{"formula": "Y2Ni3MnGe4", "sg": "P-4m2", "xc": "v2-sregTM", "near-Fermi-level density of states (DOS, window half-width ≈ 0.2 eV) [states/eV per atom]": 0.532, "maximum atom-resolved spin moment [μB]": 3.235}
{"formula": "tetragonal SnLu₄SiS₂", "sg": "I4̄m2", "xc": "SevenNet-0 (machine-learned potential)", "V/N [Å3/atom]": 23}
{"formula": "tetragonal Al₃CuRu₄", "sg": "P4/mmm", "xc": "DFT-PBEsol", "calculated density [g cm⁻³]": 8.764, "average nearest-neighbor distance [Å]": 2.563, "a-axis length [Å]": 4.186, "c-axis length [Å]": 5.935, "average distance from the Cu site to its 8 nearest neighbors [Å]": 2.560}
{"formula": "cubic AlSb", "sg": "Pa3̄", "xc": "DFT (r2SCAN)", "Hill-averaged shear modulus GH [GPa]": 37.13, "Hill-averaged Young's modulus [GPa]": 90.79, "c11 [GPa]": 101.6, "c12 [GPa]": 30.98, "c44 [GPa]": 38.40, "experiment": "AlSb (F-43m): shear modulus 31.9 GPa; AlSb (zincblende, F-43m): Young's modulus 79.4 GPa (isotropic polycrystal average)"}
{"formula": "rhombohedral Hf₂ZrSiC₄", "sg": "R3m", "xc": "hybrid DFT (HSE06)", "near-Fermi-level density of states (DOS, window half-width ≈ 0.2 eV) [states/eV per atom]": 0.096}
{"formula": "monoclinic Mn₂RuBi₃O₉", "sg": "C2/m", "xc": "BEEF-vdW", "magnetic moment [μB per atom]": 0.6}
{"formula": "hexagonal InSn₃N₂", "sg": "P6₃/mmc", "case": "external pressure of 16 GPa", "xc": "BEEF-vdW", "near-Fermi-level density of states (DOS, window half-width ≈ 0.4 eV) [states/eV per atom]": 0.260}
{"formula": "trigonal HfTa₂Sr₃O₉", "sg": "P3̄m1", "xc": "MACE-MPA-0 (machine-learned potential)", "c44 [GPa]": 94.36, "VRH Poisson's ratio": 0.312, "speed of sound (longitudinal, polycrystalline) [km s⁻¹]": 5.854, "speed of sound (shear waves, polycrystal) [km s⁻¹]": 3.062, "θD^el [K]": 426.8}
{"formula": "hexagonal Te₂Se", "sg": "P6₃mc", "case": "+3% strain along [0001], no Poisson relaxation", "xc": "rev-vdW-DF2", "hole effective mass (harmonic mean over directions) [m_e]": 0.270, "ΔE vs. the undeformed cell [meV/atom]": 2.727, "uniaxial stress (+ tensile, − compressive) [GPa]": 0.938}
{"formula": "Ni2PbGa2", "sg": "P63/mmc", "xc": "vdW-DF3-opt1", "near-Fermi-level density of states (DOS, window half-width ≈ 0.2 eV) [states/eV per atom]": 0.417}
{"formula": "monoclinic SnSi₄C₅", "sg": "Cm", "xc": "GFN1-xTB (tight binding)", "bulk elastic modulus [GPa]": 195}
{"formula": "tetragonal FeMn₃Y₂Si₄", "sg": "P4̄m2", "xc": "PET-OMat-S (machine-learned potential)", "V/N [Å3/atom]": 15}
{"formula": "Pb4GeS5", "sg": "I4", "xc": "DFT (r2SCAN)", "V/N [Å3/atom]": 26}
{"formula": "cubic IrRbCs₂O₆", "sg": "Fm3̄m", "xc": "DFT-PBEsol", "E_f [eV atom⁻¹]": -1.1}
{"formula": "rhombohedral BiSnInAg₃", "sg": "R3", "xc": "hybrid DFT (HSE06)", "remark": "doubtful", "near-Fermi-level density of states (DOS, window half-width ≈ 0.2 eV) [states/eV per atom]": 0.285}
{"formula": "monoclinic SnMn₁₆Ge", "sg": "C2/m", "case": "+3.6% uniaxial strain parallel to [010]", "xc": "DFT-PBEsol", "remark": "doubtful: the average over energy may be far from the value at the Fermi level itself, and can even change the other way", "near-Fermi-level density of states (DOS, window half-width ≈ 0.4 eV) [states/eV per atom]": 1.219}
{"formula": "EuAuTeF", "sg": "P4/nmm", "xc": "DFT-PBEsol", "magnetic moment [μB per atom]": 1.7}
{"formula": "trigonal Al₂Co₈TiW", "sg": "P3m1", "xc": "EAM (force field)", "Hill-averaged shear modulus GH [GPa]": 54.14, "Hill-averaged Young's modulus [GPa]": 145.3, "c11 [GPa]": 245.0, "c12 [GPa]": 117.1, "c13 [GPa]": 104.8, "c33 [GPa]": 235.2}
{"formula": "monoclinic AgYTe₂", "sg": "C2/m", "xc": "LAK", "remark": "doubtful", "electron effective mass m* [m_e]": 0.80}
{"formula": "Sb2As2Se3Te3", "sg": "R3m", "xc": "MACE-MPA-0+D3(BJ) (machine-learned potential)", "V/N [Å3/atom]": 27}
{"formula": "In2BSbAs2", "sg": "Imm2", "xc": "DFT (LDA)", "near-Fermi-level density of states (DOS, window half-width ≈ 0.2 eV) [states/eV per atom]": 0.139}
{"formula": "trigonal Co₂Ag₂In₃Sb₃", "sg": "P3m1", "case": "external pressure of 4 GPa", "xc": "r²SCAN+SOC", "V/N [Å3/atom]": 20}
{"formula": "tetragonal Sn₃Co₂", "sg": "P4̄c2", "xc": "SCAN", "near-Fermi-level density of states (DOS, window half-width ≈ 0.4 eV) [states/eV per atom]": 0.504}
{"formula": "Ni2Ge3Si", "sg": "Aem2", "case": "at 4.5 GPa", "xc": "DFT (r2SCAN)", "V/N [Å3/atom]": 14}